Simulation summary

| crystal | space group | case | observed | theory | remark | result |
|---|---|---|---|---|---|---|
| wurtzite ZnTe(10-10) slab | P63mc | 7.5 Å slab | ZnTe (P63mc): band gap 2.3 eV (nanostructure, micro-photoluminescence of single nanowires at room temperature) | HSE06@PBE | - | calculated energy gap 2.54 eV |
| monoclinic CsInTe3(010) slab | P21/c | 13.3 Å slab | - | PBE | - | electron affinity χ 3.00 eV |
| MgZnO2 | R-3m | N substituting for O, under +2.4% of biaxial strain in the (0001) plane ({111} on the underlying cubic axes), 1 in 14 | - | PBEsol | - | total spin magnetic moment of the cell 0.999 Bohr magnetons; largest local spin magnetic moment μ_spin 0.373 Bohr magnetons |
| Na2Be3S4 | P-6m2 | neutral Na vacancy (12-fold site), 27-atom cell | - | PBEsol | doubtful: the moment doesn't fit the electron count, so bands are partly filled on this k-mesh | total spin magnetic moment of the cell 0.552 Bohr magnetons; largest local spin magnetic moment μ_spin 0.044 Bohr magnetons |
| tetragonal ordered Hf0.25Zr0.75SiS | I4mm | - | - | r2SCAN | - | lattice constant a 5.017 Å; lattice parameter c 16.17 Å |
| monoclinic ordered Y2Hf0.5Zr0.5SiO7 | Cm | - | - | MACE-MPA-0 (machine-learned potential) | - | arithmetic mean of the Voigt and Reuss shear moduli 36.84 GPa; E_Hill 98.77 GPa; Γ-point frequency of the computational cell's topmost phonon branch 903.6 1/cm; E_mix (ref. Y2HfSiO7 and Y2ZrSiO7, both Cm) 0.083 meV/atom |
| tetragonal WGeSi | I4mm | Sb at the Ge position, substituted fraction x = 1/9 | - | PBE | - | density of states within about 0.4 eV of the Fermi energy 0.206 states/eV per atom |
| tetragonal FeCoPd(100) slab | I4mm | 7.0 Å slab | - | PBE | - | average nearest-neighbor distance 2.419 Å; extent of the slab's atomic coordinates along the surface normal 5.714 Å; shortest interatomic contact 2.279 Å |
| orthorhombic ordered AlP0.6As0.4(100) slab | Imm2 | 5.9 Å slab | - | HSE06@PBE | - | electron affinity χ 4.98 eV |
| tetragonal ordered Zr0.5Ti0.5O2(100) slab | I-4m2 | 3.9 Å slab | - | PBEsol | doubtful: it includes the strain energy of another functional's geometry | surface energy γ 0.66 J/m2 |
| orthorhombic ordered Ta0.5Nb0.5Cr2C3 | Pmmm | - | - | PBEsol | - | V/N 9.3 Å^3/atom |
| monoclinic ordered Hf0.5Zr0.25Ti0.25Si | Pm | As at the Si position (site 1 of 4), substituted fraction x = 1/16 | - | r2SCAN | - | density of states within about 0.4 eV of the Fermi energy 0.309 states/eV per atom |
| monoclinic ZrSnS2Se2 | Pm | freestanding sheet, 2-layer-thick film | - | r2SCAN+D3(BJ) | doubtful: the smearing may have much effect on the result | electron affinity χ 6.38 eV |
| trigonal PbSiC2(11-20) slab | P3m1 | 8.5 Å slab | - | PBE+D3(BJ) | doubtful: it includes the strain energy of another functional's geometry | surface energy γ 1.18 J/m2 |
| wurtzite CdTe | P63mc | (10-10) surface, 11.9 Å film | CdTe (P63mc): band gap 1.47 eV (film, UV-Vis absorption) | HSE06@PBE | - | calculated energy gap 1.95 eV |
| VZn3 | Pm-3m | Al substituting for Zn, 1 in 24 | - | r2SCAN | - | substitutional energy -0.58 eV |
| trigonal PdNiIn3(11-20) slab | P3m1 | 4.4 Å slab | - | PET-OMat-S (machine-learned potential) | - | surface energy γ 0.76 J/m2 |
| WSTe | - | freestanding sheet | - | HSE06 | - | calculated widest DOS gap near the Fermi level EF 1.691 eV; calculated HOMO-LUMO gap 1.691 eV |
| tetragonal Ba2HfO4(001) slab | I4/mmm | 6.8 Å slab | - | PBE | - | average nearest-neighbor distance 2.324 Å; extent of the slab's atomic coordinates along the surface normal 4.177 Å; shortest interatomic contact 2.089 Å |
| orthorhombic Ni3Au2Cd3 | Pmmm | neutral Au vacancy defect (next to 4 Cd and 8 Ni), 32-atom simulation cell, with respect to the elemental phases | - | MACE-MPA-0 (machine-learned potential) | - | ΔEf 1.00 eV |
| orthorhombic Ru6Ga5Al | Pmmm | neutral Ga vacancy defect (site 2 of 3), 24-atom simulation cell, with respect to the elemental phases | - | r2SCAN | - | ΔEf 3.38 eV |
| rhombohedral Cu4Al3(11-20) slab | R-3m | 5.4 Å slab | bulk Cu4Al3 (monoclinic): band gap 0 eV (metallic, no gap) | r2SCAN | - | calculated energy gap 0.00 eV |
| monoclinic Ge2Sc2SeTe4 | Cm | - | - | r2SCAN | - | shortest interatomic contact 2.615 Å |
| trigonal PtPBr | P3m1 | - | - | r2SCAN+D3(BJ) | - | lattice constant a 3.490 Å; lattice parameter c 6.209 Å |